At the PET-OMat-S (machine-learned potential) level, the sodium antimonide NaSb (P4/mmm) shows a volume of 26.3 Å³ per atom. When NaSb (P21/c) is measured, the volume is 29.80 Å³/atom (diffraction).